Calculated properties

| compound | symmetry | case | functional | remark | E_f [eV/atom] | measured |
|---|---|---|---|---|---|---|
| cubic AsCu₃Se₄ | P4̄3m, no. 215 | - | MACE-MPA-0 (machine-learned potential) | - | -0.1 | AsCu3Se4 (I-42m): formation enthalpy = -150 kJ/mol (at 298 K, by electromotive force measurements) |
| Nb10W | C2/m | - | MACE-MPA-0 (machine-learned potential) | - | 0.0 | - |
| rhombohedral Fe₄MgTi₃ | R3̄m, no. 166 | - | rMS-RPBEl | doubtful: it includes the strain energy of another functional's geometry | -0.1 | - |
| tetragonal InRh₆V | P4/mmm, no. 123 | - | MACE-MPA-0 (machine-learned potential) | - | -0.3 | - |
| monoclinic MgSe₄Zn₃ | Cm, no. 8 | Cm atomic arrangement with 46% mixed pairs | DFT-HSE06 | - | -1.0 | - |
| monoclinic Au₇Co₃ | C2/m, no. 12 | - | DFT-PBEsol | - | 0.2 | - |
| MgLuCu2 | Amm2 | - | r2SCAN-L | doubtful: it includes the strain energy of another functional's geometry | -0.2 | - |
| trigonal Bi₂Cs₃K₂Rb | P3m1, no. 156 | - | DFT-r2SCAN | - | -0.5 | - |